[LAK] Ag4Au3PdSc4 [#44]: calculated band gap = 0.00 eV
[evGW0@PBEsol] Br6PdSr [#148]: calculated band gap = 2.48 eV
[HSE03] Ga2In3P7Tl2 [#160]: calculated band gap = 0.55 eV
[QSGW] KScSe2 [P-3m1]: calculated band gap = 3.33 eV
[HSE03] EuInLaZn3 [#156]: calculated band gap = 0.00 eV
[HSE06] CCa2CuIr [#123]: calculated band gap = 0.00 eV
[HSE06] BiCuSeTe [#166]: calculated band gap = 0.93 eV
[r²SCAN+D4+SOC] Au4Li [#139], with the lattice vectors of Au4Cu: calculated band gap = 0.00 eV
[HSE06] BaLaO6Sc2 [#225]: calculated band gap = 0.00 eV
[TASK] In2S3Sb2Se3 [#160], (0001) biaxial strain, ε = -2%: calculated band gap = 1.41 eV
[HSE03] Ni4PbSc [#65], with the lattice vectors of ScNi4Ga: calculated band gap = 0.00 eV
[HSE06] Mg5O6Zn [#123], external pressure of 4.5 GPa: calculated band gap = 4.87 eV
[HSE06] Al3NP2 [#156], (0001) biaxial strain, ε = -2%: calculated band gap = 0.76 eV
[HSE06+D3(BJ)] aluminium monotelluride [#42]: calculated band gap = 1.51 eV
[RS-DDH] NiRe2O8 [P-3m1]: calculated band gap = 5.65 eV
[HSE06] K2Cu2SeTe [P-6m2]: calculated band gap = 0.83 eV
[B1WC] As3B4GaPSb [#1], -1.6% strain applied along the [100] axis: calculated band gap = 1.60 eV
[HSE12s] BaCaSe6 [#38]: calculated band gap = 0.98 eV
[HSE06] LaFe2Ge2 [I4/mmm], -0.8% uniaxial strain along [100]: calculated band gap = 0.00 eV; vs experiment: unstrained LaFe2Ge2 (I4/mmm): band gap 0 eV (a metal, no gap)
[PBEsol+D3(BJ)] AuBaSbSr [#216]: calculated band gap = 0.44 eV
[LDA] PtS6SnZr [#8]: calculated band gap = 1.05 eV
[HISS] Co2CuW [#139], with the lattice vectors of WRh2Cu: calculated band gap = 0.00 eV
[HSE06] CdGaIrRh [#216]: calculated band gap = 0.00 eV
[M06-SX] O9Sc4Sr3 [#148]: calculated band gap = 5.40 eV